When LaNiCuSi2 [P4/nmm] is calculated with DFT (PBEsol), the volume is 16.1 Å³ per atom.

We ran r²SCAN+D3(BJ) on alpha-tetrathiafulvalene (C6H4S4) [P21/c] (at 0.5 GPa) and found that its volume is 13.1 Å³ per atom. Experimentally, C6H4S4 (P21/c) at ambient pressure has a volume of 14.38 Å³/atom (290 K, diffraction).

We ran DFT (r2SCAN) on Sc4PAsBi2 [#10] (P2/m atomic arrangement with 46% mixed pairs) and found that its volume is 23.2 Å³ per atom.

When ZnCu2O4 [#88] is calculated with MACE-MPA-0 (machine-learned potential), the volume is 10.2 Å³ per atom.

We ran DFT (PBEsol) on AgCu3Au3 [I4mm] and found that its volume is 14.6 Å³ per atom.

We ran SevenNet-l3i5 (machine-learned potential) on CuPt6Co4Fe [#25] and found that its volume is 13.5 Å³ per atom.

When ZnCu3Ni4 [#139] ((100) biaxial strain, ε = -2.4%) is calculated with DFT (r2SCAN), the volume is 10.7 Å³ per atom.

When Ga2Al2BAs5 [R3m] is calculated with DFT (r2SCAN), the volume is 21.1 Å³ per atom.

We ran DFT (PBEsol) on 3R β-CuCNS [#160] and found that its volume is 16.6 Å³ per atom. In experiments on CuCNS (Pbca), the volume is 16.53 Å³/atom (diffraction).

We ran DFT (PBEsol) on ScCsS2 [#166] and found that its volume is 24.9 Å³ per atom.

We ran DFT (PBEsol) on Hg2KCl5 [#71] and found that its volume is 24.8 Å³ per atom.

We ran WC on CuLaGe [#187] ((0001) biaxial strain, ε = +1.5%) and found that its volume is 21.7 Å³ per atom.

We ran MACE-MPA-0 (machine-learned potential) on In2PSb [P-4m2] (at 4.5 GPa) and found that its volume is 23.3 Å³ per atom.

We ran DFT (r2SCAN) on NbTiSi4 [#22] and found that its volume is 14.3 Å³ per atom.

When Cd2PbRb2Se4 [#12] (under 6 GPa pressure) is calculated with DFT (LDA), the volume is 25.1 Å³ per atom.

We ran EAM (force field) on Au3Cu [I4/mmm] and found that its volume is 15.3 Å³ per atom. When Au3Cu (Pm-3m) is measured, the volume is 17.07 Å³/atom (diffraction).

We ran DFT (r2SCAN) on Pb4MgSSe4 [#87] and found that its volume is 27.3 Å³ per atom.

We ran PET-OMat-S (machine-learned potential) on CrRbTeO6 [#149] (under 5 GPa pressure) and found that its volume is 14.9 Å³ per atom.

When Al7Sb5As2 [R3m] (at 4.5 GPa) is calculated with DFT (PBEsol), the volume is 25.7 Å³ per atom.

When AuAlGeSe4 [I-4] is calculated with DFT (LDA), the volume is 23.3 Å³ per atom.

We ran BEEF-vdW on B2 PbTe (under 4.5 GPa pressure) and found that its volume is 29.9 Å³ per atom. In the lab, PbTe (Fm-3m) at ambient pressure shows a volume of 33.36 Å³/atom (120 K, diffraction).

When AlIn6N5Sb2 [#160] is calculated with DFT (PBEsol), the volume is 18.7 Å³ per atom.

When CdCu2Sc3 [#123] is calculated with hybrid DFT (HSE06), the volume is 18.9 Å³ per atom.

We ran rVV10 on RuN3O3I [P63mc] and found that its volume is 20.5 Å³ per atom.

We ran DFT (r2SCAN) on Bi2Ba2O5 [#14] (under 3 GPa pressure) and found that its volume is 17.8 Å³ per atom.

We ran HISS on Al2CoRh2MnTi2 [#115] and found that its volume is 12.9 Å³ per atom.

When Ni3PtGe2 [#99] is calculated with mBEEF, the volume is 12.6 Å³ per atom.

When Zn2HgCd2Te5 [#160] (R3m atomic arrangement with 30% mixed pairs) is calculated with Stillinger-Weber (force field), the volume is 31.5 Å³ per atom.

We ran LAK on NbPb2O4 [#139] and found that its volume is 15.7 Å³ per atom.

When CuAuPS4 [#82] is calculated with PET-OMat-S (machine-learned potential), the volume is 21.6 Å³ per atom.

We ran MEAM (force field) on NiCo [Pm-3m] and found that its volume is 11.0 Å³ per atom.

We ran DFT (r2SCAN) on Pt2Ni3Al5 [P2/m] (+1.2% uniaxial strain along [001]) and found that its volume is 12.8 Å³ per atom.